r²SCAN predicts that tin monophosphide (P-3m1, no. 164) (treated as non-magnetic) has a computed energy gap of 0.00 eV. PBEsol predicts that double perovskite K2NaGaF6 has a computed energy gap of 6.18 eV. r2SCAN+rVV10 gives Rb2Ni3S4 (Fmmm, no. 69) a computed energy gap of 1.00 eV. r²SCAN predicts that Pr2MgAu4Hg2 (R-3m) (remark: 4f levels left out) has a computed energy gap of 0.00 eV. optB88-vdW gives LiMgRh (P-6m2, no. 187) a computed energy gap of 0.00 eV. r2SCAN+rVV10 gives CrB-type HfAl a computed energy gap of 0.00 eV. HSE06 predicts that LaLuO2Te (P4/nmm, no. 129) has a computed energy gap of 2.07 eV. G0W0 with spin-orbit coupling predicts that ScWO3F3 (R3) has a computed energy gap of 6.48 eV. r²SCAN gives protactinium diantimonide (P4/nmm, no. 129) a computed energy gap of 0.00 eV. r2SCAN+rVV10 gives silver chloride (Pm-3m, no. 221) a computed energy gap of 1.20 eV. In experiments on AgCl (Fm-3m), the band gap is 3.2 eV (indirect). r²SCAN predicts that Na2BeB2O5 (C2, no. 5) has a computed energy gap of 4.32 eV. HSE06 predicts that Mg2BiI (P-3m1, no. 164) has a computed energy gap of 1.24 eV. r2SCAN+rVV10 predicts that LuZrTcZn (P4mm, no. 99) has a computed energy gap of 0.00 eV. G0W0 with spin-orbit coupling predicts that LiBiSe2 (Fd-3m, no. 227) has a computed energy gap of 1.57 eV. HSE06 gives Ge2SbTe2I3 (R3m, no. 160) a computed energy gap of 1.51 eV. HSE06 gives CaMgSn2O6 (R-3, no. 148) a computed energy gap of 4.58 eV. G0W0 with spin-orbit coupling gives Cs2AuF (Cmcm, no. 63) a computed energy gap of 3.03 eV. HSE06 predicts that CdBeSiO4 (I-4) has a computed energy gap of 4.85 eV. r2SCAN+rVV10 predicts that orthorhombic zinc germanium nitride (Pna21, no. 33) has a computed energy gap of 2.30 eV. In the lab, ZnGeN2 (Pna21) shows a band gap of 3.4 eV (direct). r²SCAN gives CsGaSeBr2 (P-1) a computed energy gap of 3.29 eV. r2SCAN+rVV10 predicts that NbO2Cl (Pnma) has a computed energy gap of 2.62 eV. PBE predicts that PaRh6As4 (P-6m2, no. 187) has a computed energy gap of 0.00 eV. HSE06 gives ottemannite (tin sesquisulfide) (Pnma, no. 62) a computed energy gap of 1.44 eV. Experiment gives it a band gap of 1.14 eV (powder, optical measurement). HSE06 predicts that LiNbO2 (P63/mmc) has a computed energy gap of 2.39 eV. HSE06 gives Na2W4O13 (C2) a computed energy gap of 3.19 eV. In experiments on Na2W4O13 (P-1), the band gap is 3.1 eV. HSE06 predicts that Rb2CdSiTe4 (I-42m, no. 121) has a computed energy gap of 1.87 eV. HSE06 predicts that LiSrSb (Pnma, no. 62) has a computed energy gap of 1.18 eV. HSE06 predicts that BaPb2IF5 (P4/nmm, no. 129) has a computed energy gap of 3.87 eV. HSE06 gives LaMoSbO6 (P-421m) a computed energy gap of 4.12 eV. r²SCAN gives Li4ReRhSi2 (R3m, no. 160) a computed energy gap of 0.00 eV. r2SCAN+rVV10 gives MoO2(TeO3) (P21, no. 4) a computed energy gap of 2.87 eV. DD-r2SCANH with spin-orbit coupling predicts that ordered Cs0.75Rb0.25O (Pmm2, no. 25) has a computed energy gap of 4.93 eV.